First-principles data

infinite-layer NiLaO2 by LDA+U -> magnetic moment 0.22 μB/atom
V2NbHfC4 in Cmmm by DFT-PBEsol -> bulk modulus 292 GPa
Sc2PBi in P6_3/mmc, biaxially strained by +1% in the (11-20) plane by DFT (r2SCAN) -> lattice constant a 3.944 Å, lattice constant c 13.71 Å, density 5.997 g/cm³, mean distance to the nearest neighbour 2.758 Å, shortest distance from Bi to its first shell of neighbours 3.015 Å, longest distance from Bi to its first shell of neighbours 3.018 Å
HfPt2Se5Te in P3m1, -1.6% biaxial strain in the (0001) plane by HISS -> calculated band gap 0.65 eV
ordered K2S0.5Se0.5 in R-3m by DFT-PBEsol -> static dielectric constant 6.2
Pt4Si in I4/m by PET-MAD-S 1.6 (machine-learned potential) (remark: without LO-TO splitting) -> highest zone-center phonon 326 cm-1
Cd2AsI in I-42d, 3 GPa by optB88-vdW -> volume 32.4 Å³/atom
PtNi8La2Si in Immm by SevenNet-0 (machine-learned potential) (remark: without LO-TO splitting) -> highest zone-center phonon 327 cm-1
Zn3Cd2S2Te3 in R3m, biaxially strained by +0.8% in the (0001) plane by N12 -> volume 27.1 Å³/atom
InZn4La in Cmmm by r2SCAN+SOC -> volume 19.4 Å³/atom
PtZr6Sb2 in P-62m by SevenNet-l3i5 (machine-learned potential) -> lowest optical phonon at the zone centre (negative if imaginary) 63.71 cm⁻¹
WGeSi in Cmmm by rev-vdW-DF2 -> volume 14.6 Å³/atom
zinc monoselenide by DFT-PBEsol -> mean lattice thermal conductivity at 300 K 19.95 W/(m K), mean lattice thermal conductivity at 300 K with a single isotope of each element 21.00 W/(m K) [experiment: thermal conductivity 19 W/(m K) (300 K)]
HfRuTe in F-43m by WC -> Poisson's ratio (Hill average) 0.323, longitudinal speed of sound in a polycrystal 4.603 km/s, transverse speed of sound in a polycrystal 2.353 km/s, elastic Debye temperature 286.9 K
ordered Hf0.5Zr0.5O2 in I-4m2, biaxially strained by -1.5% in the (001) plane by DFT (r2SCAN) -> volume 13.9 Å³/atom
Ru3Ta2Y in P4/mmm by DFT (r2SCAN) -> formation energy -0.45 eV/atom